* AlTlGeSiO6 [I41/a, #88]: hybrid DFT (HSE06) theoretical band gap 5.84 eV
* Hg2PbTe4 [I-4, #82]: r2SCAN+rVV10 theoretical band gap 0.00 eV
* CsSbS2 [C2/c], start: r²SCAN: GW (G0W0 from r2SCAN) theoretical band gap 3.09 eV
* yttrium dioxycarbonate [Cmcm, #63]: DFT (r2SCAN) theoretical band gap 4.83 eV
* GaYC [C2/m, #12], spin polarization neglected: vdW-DF-cx theoretical band gap 0.00 eV
* hcp hafnium metal: DFT (r2SCAN) theoretical band gap 0.00 eV; vs measured: band gap = 0 eV (a metal, no gap)
* SrLa4Pb2GeBi [C2/m, #12]: DFT (r2SCAN) theoretical band gap 0.00 eV
* AlLiSi5 [Cmc21, #36]: DFT (r2SCAN) theoretical band gap 0.24 eV
* Sc2IrZn [Fm-3m]: DFT (PBEsol) theoretical band gap 0.00 eV
* Al3GaSb4 [I-42m, #121]: r2SCAN+rVV10 theoretical band gap 1.12 eV
* silver(I) nitrate [P212121, #19]: HSE06+D3 theoretical band gap 3.94 eV
* V2CuK2O7 [P-421m, #113]: r2SCAN+U theoretical band gap 1.36 eV
* BeMgO2 [I-42d, #122]: hybrid DFT (HSE06) theoretical band gap 6.54 eV
* MgZn3O4 [Pmc21]: DFT (r2SCAN) theoretical band gap 1.74 eV; vs measured: Mg0.25Zn0.75O (alloy, wurtzite, P63mc): band gap = 3.8 eV (film, 300 K, optical absorption)
* ZrSnO4 [Cmmm]: hybrid DFT (HSE06) theoretical band gap 3.90 eV
* Heusler Ru2TaGa [Fm-3m]: hybrid DFT (HSE06) theoretical band gap 0.33 eV
* Cs3Lu2Ge3TaTeO16 [Cm]: r2SCANh theoretical band gap 4.86 eV
* In2NiSr6 [P-62m, #189]: DFT (r2SCAN) theoretical band gap 0.00 eV
* Zr2Be2Ba4NaB6O18ICl2 [P42nm, #102]: DFT (PBEsol) theoretical band gap 4.15 eV
* Tl2CuCdScTe4 [P3m1]: hybrid DFT (HSE06) theoretical band gap 0.87 eV
* orthorhombic lanthanum indium oxide: hybrid DFT (HSE06) theoretical band gap 4.34 eV
* Ti2Tl2O5 [C2/m, #12]: hybrid DFT (HSE06) theoretical band gap 3.37 eV
* Mn2CdPb2Se3Br4 [C2/m, #12]: r2SCAN+U+rVV10 theoretical band gap 2.47 eV
* SnLu2S5 [Imm2, #44]: hybrid DFT (HSE06) theoretical band gap 2.58 eV